Computed values

Calculations on LiHS [Ama2] (+4.5% shear strain between [001] and [010]) with PBE+D3 yield a theoretical minimum direct band gap of 3.365 eV.

With HSE06, we obtain for CaCdCo4O8 [F-43m] (at 10 GPa) a theoretical minimum direct band gap of 3.799 eV.

With HSE06, we obtain for HfZr2TiO8 [C222] ((001)-plane biaxial strain: +2%) a theoretical minimum direct band gap of 4.606 eV.

With HSE06@PBE, we obtain for dicesium selenide [P6_3/mmc] (at 2 GPa) a theoretical minimum direct band gap of 3.137 eV.

Calculations on rock-salt calcium monoselenide with HSE06@PBE yield a theoretical minimum direct band gap of 4.126 eV. In the lab, CaSe (Fm-3m) shows a smallest direct gap of 4.9 eV (NaCl structure, 2 K, at X).

With HSE06@PBE, we obtain for AgH4GaO4 [P2/m] (at 1 GPa) a theoretical minimum direct band gap of 2.847 eV.

Calculations on LaLuAl2O6 [I-42m] with HSEsol yield a theoretical minimum direct band gap of 5.319 eV.

Calculations on magnesium metagermanate [C2/c] with PBE0@PBE yield a theoretical minimum direct band gap of 5.677 eV. When MgGeO3 (Pbca) is measured, the optical gap is 5.68 eV (polycrystal, 295 K, diffuse reflectance).

With HSE06@PBE, we obtain for B3 silver monobromide ((001)-plane biaxial strain: +0.5%) a theoretical minimum direct band gap of 2.403 eV. When unstrained AgBr (phase not stated) is measured, the smallest direct gap is 4.44 eV (4.2 K, exciton peak plus binding energy, optical absorption).

Calculations on schiavinatoite (BNbO4) with HSE06 yield a theoretical minimum direct band gap of 4.200 eV.

With HSE06@PBE, we obtain for cubic CsPbBr3 [Pm-3m] (+2% uniaxial strain along [110], other dimensions held) a theoretical minimum direct band gap of 2.031 eV.

Calculations on AlB2N2Sb [Cm] with rVV10 (remark: doubtful: the gap is so narrow that the bands may be crossed or inverted) yield a theoretical minimum direct band gap of 1.125 eV.

With PBE+D4, we obtain for B1 lithium chloride ((001)-plane biaxial strain: -2%) a theoretical minimum direct band gap of 6.561 eV. When unstrained LiCl (rock salt, Fm-3m) is measured, the band gap is 9.4 eV (mostly low-temperature values).

With GW (G0W0@PBE), we obtain for zinc-blende GaP [F-43m] a theoretical minimum direct band gap of 2.753 eV. As measured, it has a smallest direct gap of 2.8 eV (zincblende, 0 K).

Calculations on InAl3N4 [P3m1] (on the lattice of InGa3N4) with RPBE yield a theoretical minimum direct band gap of 1.366 eV.

Calculations on orthorhombic tridymite (SiO2) [C2221] (+1.2% uniaxial strain along [100]) with PBE yield a theoretical minimum direct band gap of 5.515 eV. Measurements on unstrained SiO2 (P42/mnm) find an optical gap of 8.75 eV (single crystal, 290 K, optical absorption threshold).

With r2SCAN, we obtain for TiSiC2 [P3m1] a theoretical minimum direct band gap of 1.555 eV.

Calculations on SiGe5N8 [I-4] ((001)-plane biaxial strain: +2%) with PBE+D3 yield a theoretical minimum direct band gap of 1.793 eV.

With PBEsol, we obtain for 4H-carborundum a theoretical minimum direct band gap of 3.236 eV. As measured, SiC (cubic, F-43m) has a smallest direct gap of 6.0 eV (300 K).

Calculations on rubidium auride [Pm-3m] with PBE0 yield a theoretical minimum direct band gap of 2.410 eV.

With HSE06@PBE, we obtain for AuGaBr4 [C2/m] (at 3 GPa) a theoretical minimum direct band gap of 2.407 eV.

Calculations on Sn2BiTaO6 [Fm-3m] with PBEsol yield a theoretical minimum direct band gap of 0.545 eV.

With r2SCAN, we obtain for GaBP2 [R3m] a theoretical minimum direct band gap of 1.437 eV.

Calculations on Ba2HfPbO6 [P4/mmm] ((001)-plane biaxial strain: +0.75%) with HSE06@PBE yield a theoretical minimum direct band gap of 2.216 eV.

With HSE06@PBE, we obtain for Ga5AlN6 [P3m1] ((0001)-plane biaxial strain: -0.5%) a theoretical minimum direct band gap of 3.490 eV.

With HSE06@PBE, we obtain for wurtzite aluminium nitride ((0001)-plane biaxial strain: -1%) a theoretical minimum direct band gap of 5.608 eV. Experimentally, unstrained AlN (wurtzite, P63mc) has a band gap of 6.2 eV (298 K).

Calculations on Pb3S2Se [P-3m1] (ε_[11-20] = -0.75%, uniaxial) with HSE06@PBE yield a theoretical minimum direct band gap of 0.578 eV.

Calculations on Cd4Pb2SeS5 [P3m1] (in the unit cell of Cd4Hg2SeS5) with PBE yield a theoretical minimum direct band gap of 1.368 eV.

Calculations on calcium metavanadate [C2/m] (at 1.5 GPa) with PBEsol yield a theoretical minimum direct band gap of 2.712 eV.

With HSE03, we obtain for a sheet of Sn2Ge2SeTe3 (remark: doubtful: the step to a band edge, which was taken from another method's bands, may not hold here) a theoretical minimum direct band gap of 0.483 eV.

With PBE, we obtain for a sheet of stannic selenide (uniaxial strain ε_yy = -1.2%, y in-plane and ⊥ shortest lattice vector) a theoretical minimum direct band gap of 1.095 eV.

Calculations on lead zirconate titanate 50/50 [P4mm] with B3LYP yield a theoretical minimum direct band gap of 4.538 eV.